DFT results

Calculations on Cd4As2Se (space group P-6m2, no. 187) with DFT-LDA yield a ΔEf of -0.1 eV per atom.
Calculations on Y3Al2 (space group P42/mnm) (-1.2% uniaxial strain along [001]) with DFT (PBE) yield a DOS within ~0.4 eV of EF of 1.196 states/eV per atom, an E_strain of 0.955 meV per atom and a uniaxial stress (tension positive) of -0.888 GPa.
Calculations on a 2D slab of Sb2Te3 with DFT (PBEsol) yield an ionization energy of 4.9 eV.
With DFT-LDA, we obtain for HfSnS2Se2 (space group P3m1, no. 156) (biaxially strained by -2.4% in the (0001) plane) a volume of 22 Å³ per atom.
With LAK, we obtain for Mg7V (space group I4/mmm, no. 139) (biaxially strained by -2.4% in the (110) plane) a calculated Eg of 0.0 eV.
With PET-OMat-S (machine-learned potential), we obtain for Nb3SnS8 (space group P-4m2, no. 115) (remark: without LO-TO splitting) a highest optical phonon frequency at Γ of 371 cm⁻¹.
With TPSS, we obtain for NaCl-type LiBr (P = 0.5 GPa) an average electron effective mass of 0.34 m_0.
With PBE0@PBE, we obtain for SeICl (space group R-3, no. 148) a calculated Eg of 2.2 eV.
With PBEsol+D3, we obtain for cubic perovskite PbGeO3 (+1% uniaxial deformation along [001]) a volume of 11 Å³ per atom. When unstrained PbGeO3 (R-3) is measured, the volume is 17.08 Å³/atom (293 K, diffraction).
With DFT (PBEsol), we obtain for Zn3InAlO6 (space group R3m, no. 160) a cell length a of 3.298 Å, a c lattice constant of 41.71 Å, a crystal density of 5.501 g/cm^3, a mean nearest-neighbour (NN) spacing of 1.976 Å, a shortest O nearest-neighbour distance of 1.922 Å and a distance from oxygen to the furthest atom in its first coordination sphere of 2.172 Å.
Calculations on In2GaAsSb2 (space group P3m1, no. 156) with DFT (PBEsol) yield a frequency of the lowest Γ-point optical mode (negative values denote imaginary frequencies) of 33.27 cm⁻¹.
Calculations on Co3Cu2 (space group P3m1, no. 156) (biaxially strained by +2% in the (0001) plane) with DFT (PBE) yield a calculated Eg of 0.0 eV.
Calculations on Sc4InN5 (space group R-3m, no. 166) (biaxially strained by -0.75% in the (0001) plane) with DFT (PBEsol) yield an E_strain of 2.061 meV per atom and an average of the two in-plane principal stresses (tension taken as positive) of -3.641 GPa.
With DFT (PBEsol), we obtain for Al4AsSb3 (space group Cm) (-1.5% biaxial strain in the (010) plane) a volume of 27 Å³ per atom.
With DFT (PBEsol), we obtain for Cd5S4Te (space group R3m, no. 160) a ΔEf of -0.5 eV per atom.
With PET-OMat-S (machine-learned potential), we obtain for TlGaPAs (space group Pmm2, no. 25) a bulk modulus B0 of 53 GPa.
Calculations on Cd2SbNbAs4 (space group Pmm2) with optB86b-vdW yield a volume of 29 Å³ per atom.
With WC, we obtain for B2 RuSi (-4.5% uniaxial deformation along [001]) (remark: doubtful) a DOS within ~0.2 eV of EF of 0.123 states/eV per atom.
With DFT (PBE), we obtain for MgCdCo4O6 (space group P3m1, no. 156) (biaxially strained by +2.25% in the (0001) plane) a cell length a of 3.367 Å, a c lattice constant of 15.80 Å, a crystal density of 5.013 g/cm^3, a mean nearest-neighbour (NN) spacing of 1.992 Å, a shortest Cd nearest-neighbour distance of 2.195 Å and a distance from cadmium to the furthest atom in its first coordination sphere of 2.265 Å.
With DFT (PBEsol), we obtain for In2TeS (space group Ima2, no. 46) (biaxially strained by +2.4% in the (001) plane) an E_strain of 4.916 meV per atom and an average of the two in-plane principal stresses (tension taken as positive) of 1.154 GPa.
Calculations on Cs4HfPbCl12 (space group R-3m, no. 166) with PET-OMat-S (machine-learned potential) yield a single-crystal elastic constant C44 of 3.82 GPa.
With revPBE, we obtain for TaTiO4 (space group Cmmm, no. 65) a volume of 12 Å³ per atom.
With PET-MAD-S 1.6 (machine-learned potential), we obtain for Ag2AuAsCl6 (space group Fm-3m, no. 225) a volume of 25 Å³ per atom.
Calculations on La4NiO7 (space group C2/m) with r2SCAN meta-GGA yield a magnetic moment per atom of 0.0 μ_B/atom.